DFT (r2SCAN) run on YPd6As4 (space group P-6m2) finished: real dielectric function ε1(633 nm) = -2.3, dielectric loss factor ε″ at 633 nm wavelength = 13
DFT (r2SCAN) run on orthorhombic Ba3Pd3Ga8 intermetallic (space group Immm) finished: number of electrons in occupied 4p states per Ga atom = 2.3, centroid of the occupied Ga 4p PDOS (EF = 0) = -2.91 eV
r2SCAN shifted to the HSE06 gap run on ThZnAsN (space group R-3m) finished: index of refraction at 589 nm for light polarized perpendicular to the c-axis = 3.55, c-axis refractive index at 589 nm = 3.67
DFT (r2SCAN) run on monoclinic lithium platinate (Li2PtO3) (space group C2/m) finished: non-SOC r2SCAN band gap = 2.41 eV [expt.: band gap 2.3 eV (UV-visible reflectance)]
DFT (r2SCAN) run on MnPd5Ga (space group P4/mmm) finished: number of electrons in occupied 4p states per Ga atom = 2.0, centroid of the occupied Ga 4p PDOS (EF = 0) = -3.31 eV
DFT (r2SCAN) run on Mn3Zn (space group P4/mmm) finished: computed VBM–CBM gap = 0.00 eV
r2SCAN with spin–orbit coupling run on α-calcium difluoride finished: SOC-induced valence-band spin splitting = 0.00 meV, α (VB spin splitting) = 0.00 eV Å, CB spin splitting = 0.00 meV, coefficient α of the linear-in-k spin splitting in the conduction band = 0.00 eV Å
r2SCAN+rVV10 run on struvite-type KMgAsO4·6H2O finished: electric field gradient Vzz at K = 1.85 ×10²¹ V/m², electric field gradient asymmetry η at the potassium nucleus = 0.67, K quadrupolar coupling magnitude = 2.70 MHz, highest ν_NQR(K) = 1.45 MHz, electric field gradient Vzz at Mg = 0.52 ×10²¹ V/m², electric field gradient asymmetry η at the magnesium nucleus = 0.56